Within DFT-HSE06, wurtzite boron monophosphide (P6_3mc, #186) (remark: without LO-TO splitting) is found to have a highest phonon wavenumber at q = 0 (without LO–TO splitting) of 839 cm⁻¹. Experimentally, BP (zinc blende, F-43m) has a highest zone-centre phonon of 794 cm⁻¹ (300 K, Raman scattering).
AlBiF6 (R-3, #148) was studied in DFT-PBEsol (remark: without LO-TO splitting), where its highest phonon wavenumber at q = 0 (without LO–TO splitting) equals 589 cm⁻¹.
Within PET-OMAD-S (machine-learned potential), Al4P2AsSb (R3m, #160) (-1.5% (0001) biaxial strain) is found to have an average volume per atom of 22.5 Å3/atom.
Within DFT-r2SCAN, Pb2CdMgP4 (I-4, #82) (remark: without LO-TO splitting) is found to have a highest phonon wavenumber at q = 0 (without LO–TO splitting) of 355 cm⁻¹.
Within GFN1-xTB (tight binding), B5N3PAs (Imm2, #44) is found to have a min. optical phonon freq. at Γ (imag. as negative) of 169.2 cm⁻¹.
Gd2MnCo2 (Immm) was studied in MACE-MPA-0 (machine-learned potential) (remark: not the ground state; without LO-TO splitting), where its highest phonon wavenumber at q = 0 (without LO–TO splitting) equals 202 cm⁻¹.
vanadium monophosphide (I4_1md, #109) was studied in BEEF-vdW (remark: without LO-TO splitting), where its highest phonon wavenumber at q = 0 (without LO–TO splitting) equals 399 cm⁻¹.
Bi6S2Se2Te5 (C2/m) was studied in r2SCAN+D3(BJ), where its directionally averaged hole effective mass (harmonic mean) equals 0.242 m_e.
Within DFT-r2SCAN, Zn4Se3Te (Cm) is found to have a directionally averaged hole effective mass (harmonic mean) of 0.316 m_e and a highest zone-center phonon frequency of the computed cell of 212.1 cm⁻¹.
Within DFT-HSE06, HPbSeBr (C2/m) is found to have a calculated bandgap of 2.35 eV.
Sc2CF2 (R-3m, #166) was studied in mBJ (remark: doubtful), where its directionally averaged hole effective mass (harmonic mean) equals 1.516 m_e.
Within DFT-PBEsol, Mn3CrHf2 (R-3m, #166) (+0.75% uniaxial deformation along [1-100]) (remark: without LO-TO splitting) is found to have a highest phonon wavenumber at q = 0 (without LO–TO splitting) of 350 cm⁻¹.
NbTaGe (Fmmm, #69) was studied in DFT-r2SCAN, where its E_f equals -0.38 eV/atom.
Ca2SrN2 (P-3m1, #164) was studied in PET-OMat-S+D3(BJ) (machine-learned potential), where its K0 equals 69 GPa.
cubic perovskite CaFeO3 (Pm-3m) was studied in HSE12, where its calculated bandgap equals 0.00 eV.
Na2Li2SnO4 (C2/m) (+3% uniaxial strain along [100]) was studied in DFT-HSE06, where its calculated bandgap equals 3.78 eV.
Within DFT (LDA), PtYLiSi (F-43m, #216) is found to have an average volume per atom of 15.9 Å3/atom.
GaNb2SnSb2 (P-4m2, #115) was studied in DFT-HSE06, where its average volume per atom equals 20.1 Å3/atom.
Within DFT-r2SCAN, Sn2ZrTiAs2 (P4mm, #99) is found to have a ρ of 6.988 g/cm^3, a mean NN distance of 2.744 Å, a cell parameter a of 3.884 Å, a cell length c of 8.290 Å and an avg. NN distance at the As site (5 neighbors) of 2.826 Å.
AgMnO2 (C2/m) (-2% biaxial strain in the (100) plane) was studied in DFT-HSE06 (remark: not the ground state), where its calculated bandgap equals 1.99 eV. Experiment gives unstrained AgMnO2 (C2/m) a band gap of 1.43 eV (powder, indirect optical transition).
tin monotelluride (Pnma, #62) (at 2 GPa) was studied in rVV10, where its electronic density of states near the Fermi level (within about 0.2 eV) equals 0.030 states/eV per atom.
Zn2Rb2PAs (P-6m2, #187) was studied in PET-OMat-S (machine-learned potential), where its polycrystalline shear modulus in the Voigt-Reuss-Hill approximation equals 20.78 GPa, its Young's modulus (Voigt–Reuss–Hill average) equals 51.50 GPa, its C11 equals 88.82 GPa, its C12 equals 26.83 GPa, its C13 equals 10.71 GPa and its C33 equals 44.48 GPa.
zinc orthosilicate (I-42m, #121) was studied in LAK (remark: doubtful: it includes the strain energy of another functional's geometry), where its E_f equals -2.35 eV/atom. As measured, Zn2SiO4 (R-3) has a formation enthalpy of -1636.7 kJ/mol (298 K).
Within DFT (LDA), Ga4AsBi3 (I-42m, #121) is found to have a min. optical phonon freq. at Γ (imag. as negative) of 39.71 cm⁻¹.
Al2RbCsS4 (C2, #5) (-3% uniaxial deformation along [010]) was studied in DFT-r2SCAN (remark: without LO-TO splitting), where its highest phonon wavenumber at q = 0 (without LO–TO splitting) equals 528 cm⁻¹.
Within BEEF-vdW, AuKSe2 (P4/mbm, #127) ((100) in-plane biaxial strain of -3%, no out-of-plane cell relaxation) is found to have a min. optical phonon freq. at Γ (imag. as negative) of 24.53 cm⁻¹.
B2 CoGa (Pm-3m) (+2% uniaxial strain along [001]) was studied in DFT-PBEsol, where its min. optical phonon freq. at Γ (imag. as negative) equals 239.7 cm⁻¹.
Within DFT (LDA), ScPdCuSn (F-43m) is found to have an electronic density of states near the Fermi level (within about 0.2 eV) of 0.352 states/eV per atom, a ⟨vF⟩ of 5.400 10⁵ m/s, a polycrystalline shear modulus in the Voigt-Reuss-Hill approximation of 36.83 GPa, a Young's modulus (Voigt–Reuss–Hill average) of 101.7 GPa, a C11 of 157.1 GPa and a C12 of 134.2 GPa.
Within DFT-r2SCAN, MnHfN2 (P3m1) (remark: doubtful: a missing or small moment may come from starting with too little spin, or none) is found to have a ρ of 9.939 g/cm^3, a mean NN distance of 1.932 Å, a cell parameter a of 3.165 Å, a cell length c of 5.036 Å and an avg. NN distance at the Mn site (4 neighbors) of 1.928 Å.
Mo2Ge (P4/nmm, #129) was studied in DFT-r2SCAN (remark: without LO-TO splitting), where its highest phonon wavenumber at q = 0 (without LO–TO splitting) equals 264 cm⁻¹.
InZnNbHf (P4mm, #99) was studied in DFT-HSE06, where its electronic density of states near the Fermi level (within about 0.2 eV) equals 0.379 states/eV per atom, its ⟨vF⟩ equals 5.348 10⁵ m/s, its polycrystalline shear modulus in the Voigt-Reuss-Hill approximation equals 62.11 GPa, its Young's modulus (Voigt–Reuss–Hill average) equals 159.8 GPa, its C11 equals 220.6 GPa and its C12 equals 86.03 GPa.
Within DFT-PBEsol, HgCa2SSe2 (Cmc2_1, #36) is found to have an electron effective mass of 0.36 m_e.